Calculated properties

| crystal | symmetry | case | measured | method | remark | result |
|---|---|---|---|---|---|---|
| (0001) Nb2InC MAX phase surface | - | - | - | DFT (r2SCAN) | - | surface energy 1.91 J/m^2 |
| monoclinic ordered Sb2Te1.5S1.5 | Cm | - | - | r2SCAN+rVV10 | - | volume 28.9 A^3/atom |
| orthorhombic Ca2Cu3 | Cmce | - | - | DFT (r2SCAN) | - | volume 19.8 A^3/atom |
| rucklidgeite (PbBi2Te4) | R-3m | - | formation enthalpy -168.5 kJ/mol, or -0.2495 eV/atom (298 K) | r2SCAN+rVV10 | - | formation energy -0.33 eV/atom |
| Pt6AlSn | P4/mmm | (112) surface | - | RPBE | - | ΔE_H (RPBE) -0.52 eV; E_ads of OH (RPBE) 0.10 eV; RPBE ΔΔE_ads (H − OH) -0.61 eV |
| hexagonal LaRu3B2 | P6/mmm | - | - | DFT (r2SCAN) | −1.68 eV on another face | E_ad of F using r²SCAN -1.922 eV |
| rhombohedral Li2Mn3I8 | R-3m | - | - | r2SCAN+rVV10 | - | volume 32.8 A^3/atom |
| trirutile-type NiSb2O6 | - | - | ordered moment 1.6 μB (for Ni, 1.5 K, neutron powder diffraction) | r2SCAN+U | - | maximum atomic magnetic moment μ_max 1.71 μB; magnetization 0.00 T; magnetic energy difference ΔE = E_other − E_FM (lowest-energy other order) -6 meV per magnetic atom |
| monoclinic LuBi24Ga7O48 | Cm | - | - | r2SCAN with spin-orbit coupling | - | Rashba character of the spin texture around the conduction band minimum in r²SCAN 54 %; uniaxial spin fraction at the CB edge (r2SCAN) 98 %; r²SCAN-calculated overall uniaxial share of spin polarisation at the conduction band edge 97 %; valley splitting Δ_v of the valence band edge at the r²SCAN level 0.000 meV |
| monoclinic NiPtSi2 | P21/m | - | - | DFT (r2SCAN) | - | volume 13.5 A^3/atom |
| YCoSn | Pnma | (201) surface | - | DFT (r2SCAN) | - | surface energy 1.32 J/m^2 |
| (130) orthorhombic Sc6GaS4 surface | Cmcm | another cut of the same face | - | r2SCAN+rVV10 | - | surface energy 1.28 J/m^2 |
| monoclinic HfMoSb4 | Cm | - | - | DFT (r2SCAN) | - | shear modulus 68 GPa; Young's modulus E 164 GPa |
| Ti2CoRh | P4/mmm | (110) surface | - | DFT (r2SCAN) | - | surface energy 2.11 J/m^2 |
| monoclinic K2PbTe2 | C2/c | - | - | r2SCAN+rVV10 | - | shear modulus 3 GPa; Young's modulus E 9 GPa |
| (001) anti-Ruddlesden–Popper Ca4As2O surface | - | - | - | the study of adsorption in HSE06 (starting from r2SCAN+rVV10's structures) | - | H adsorption energy (HSE06) 1.36 eV |
| (11-1) monoclinic Ra8In8O19 surface | Cm | - | - | DFT (r2SCAN) | - | surface energy 0.91 J/m^2 |
| orthorhombic La2GaGe2 | Immm | - | - | r2SCAN+rVV10 | - | formation energy -0.80 eV/atom |
| (100) tetragonal Nb4ZnSi surface | P4/mcc | - | - | RPA, on RPBE's structures | - | adsorption energy of CO in the random phase approximation -2.88 eV |
| orthorhombic CaScO(BO3) | Pnma | - | - | hybrid DFT (HSE06) | - | computed E_g 6.19 eV |
| TmAgTe2 | P-421m | - | - | hybrid DFT (HSE06) | 4f levels left out | computed minimum direct band gap 1.45 eV; computed energy gap including spin-orbit interaction 1.37 eV |
| Sm3TaO7 | Cmcm | - | - | hybrid DFT (HSE06) | - | formation energy -3.48 eV/atom |
| rhombohedral Nb8Rh | R-3 | - | - | DFT (r2SCAN) | - | formation energy -0.13 eV/atom |
| W31Mo | Fm-3m | - | - | DFT (r2SCAN) | - | bulk modulus B_0 320 GPa |